We ran DFT-r2SCAN on Sr2ZnO2I2 (C2/m) and found that its volume is 25 Å³/atom. When monoclinic GaAl2In3N6 (C2/m) is calculated with DFT-PBEsol, the volume is 11 Å³/atom. When HfTiB4 (P6/mmm) (1 + 1 superlattice) is calculated with HSEsol+SOC, the volume is 9 Å³/atom. When monoclinic ZrHf2Y3P6 (C2/m) is calculated with r2SCAN+SOC, the volume is 20 Å³/atom. When MoSe2 (P63mc) is calculated with rVV10, the volume is 21 Å³/atom. We ran SevenNet-l3i5+D3(BJ) (machine-learned potential) on trigonal beryllium telluride (BeTe) (P-3m1) and found that its volume is 22 Å³/atom. When triclinic CuYNa2I5Br (P1) is calculated with DFT-r2SCAN, the volume is 37 Å³/atom. We ran MACE-MPA-0 (machine-learned potential) on monoclinic Co6Ti2ScLu3 (Cm) and found that its volume is 16 Å³/atom. When alpha-dilithium oxide is calculated with PET-OMat-S (machine-learned potential), the volume is 8 Å³/atom. Measurements on Li2O (Fm-3m) find a volume of 8.19 Å³/atom (diffraction). We ran LAK on MgZnSSe (Pmm2) (+1% biaxial strain in the (001) plane) and found that its volume is 23 Å³/atom. When tetragonal Sn2Ti5Zr (I4/mmm) is calculated with DFT-PBEsol, the volume is 18 Å³/atom. We ran DFT-PBEsol on tetragonal TiCaLi2O4 (I-42m) and found that its volume is 11 Å³/atom. We ran PET-OMAD-S (machine-learned potential) on rhombohedral Ca2BN2Cl (R-3m) and found that its volume is 17 Å³/atom. In experiments on Ca2BN2Cl (Pnma), the volume is 16.94 Å³/atom (diffraction). When rhombohedral SrBaSe2O6 (R-3) is calculated with rMS-RPBEl, the volume is 19 Å³/atom. When cubic Cs3TeO4H (P-43m) is calculated with DFT-PBEsol, the volume is 26 Å³/atom. We ran PBE0 on monoclinic BiScO3 (Cc) (-3% biaxial strain parallel to (001)) and found that its volume is 13 Å³/atom. As measured, unstrained BiScO3 (C2) has a volume of 13.73 Å³/atom (diffraction). We ran DFT-PBEsol on MgZnHg4Se4Te2 (Cm) (at 8 GPa) and found that its volume is 23 Å³/atom. We ran AM05 on AcCuTeO6 (P312) and found that its volume is 14 Å³/atom. When orthorhombic MoTiN2 (Amm2) is calculated with DFT-r2SCAN, the volume is 10 Å³/atom. When tetragonal InAu2CuSb2 (P-4m2) is calculated with PET-OMat-S (machine-learned potential), the volume is 24 Å³/atom. When RbPtH2 (Cmcm) is calculated with HSEsol, the volume is 20 Å³/atom. We ran WC on trigonal HgMgTe2 (P3m1) (at p = 4 GPa) and found that its volume is 31 Å³/atom. We ran DFT-PBEsol on cubic InTlFr2I6 (Fm-3m) and found that its volume is 46 Å³/atom. When cubic OsNbLiGe (F-43m) is calculated with DFT-HSE06, the volume is 14 Å³/atom.